At the DFT (r2SCAN) level, Ti2AlSi3 (Amm2) shows a density of 3.94 g/cm³, an energy above competing phases of 7 meV/atom, a cohesive energy of 5.05 eV/atom and a states at Fermi level of 0.33 per eV per atom.

At the DFT (r2SCAN) level, TiNiSi-type MnCoSi shows a spin polarisation of the current, negative for the minority spin of 89 %, a lowest plasma frequency of any direction of 2.78 eV, a highest plasma frequency of any direction of 3.12 eV, a resistivity times mean free path of 29.3 10⁻¹⁶ Ω m², a resistivity times mean free path, along the best axis of 26.8 10⁻¹⁶ Ω m² and a resistivity times mean free path, along the worst axis of 35.8 10⁻¹⁶ Ω m².

At the DFT-PBEsol level, Al7C3N3 (P63mc) shows a shear modulus of 102 GPa and a Young's modulus of 256 GPa.

According to the study of adsorption in HSE06 (starting from r2SCAN's structures), a (010)-oriented surface of epsilon-oxovanadium(V) phosphate (Cc) (slab: large) has an adsorption energy of H2O by HSE06 of -1.59 eV.

At the HSE06+D3 level, SbB31N32 (Imm2) (remark: the magnetic order is undecided) shows a largest atomic moment of 0.15 μB and a magnetisation of 0.04 T.

At the DFT (r2SCAN) level, a (010)-oriented surface of orthorhombic Y3Ge5 shows a work function of 3.96 eV.

According to HSE06+D3, Rb2Cd3SnP4 (P-3m1) has a formation energy of -0.34 eV/atom.

At the hybrid DFT (HSE06) level, 2H-CuAlO2 (P63/mmc) shows a computed least direct gap of 3.94 eV.

At the DD-RSH-CAM with spin-orbit coupling level, BT2 (BaTi2O5) (C2) shows a computed band gap of 4.79 eV. In the lab, it shows a band gap of 3.4 eV (single crystal, optical absorption edge).

At the r2SCAN+rVV10 level, Y3ZrO (Pm-3m) shows a volume of 23.1 Å³/atom.

At the DFT-PBEsol level, CaAg2Al3 (P6/mmm) shows a formation energy of -0.31 eV/atom.

According to r2SCAN+rVV10, SrAl2O4 (P21) has a density of 3.60 g/cm³, an energy above competing phases of -1 meV/atom and a cohesive energy of 6.33 eV/atom.

At the RPBE level, a (100)-oriented surface of CaPd4Sb2 (P42/mnm) (slab: large) shows an adsorption energy of O by RPBE of 0.15 eV.

At the DFT (r2SCAN) level, a (10-14)-oriented surface of CeTh3O8 (R-3m) shows a surface energy of 0.93 J/m2.

At the DFT (r2SCAN) level, YMoN2 (P63/mmc) shows a formation energy of -0.97 eV/atom.

At the r2SCAN+rVV10 level, orthorhombic caesium calcium iodide (spin-paired calculation) shows a formation energy of -1.86 eV/atom.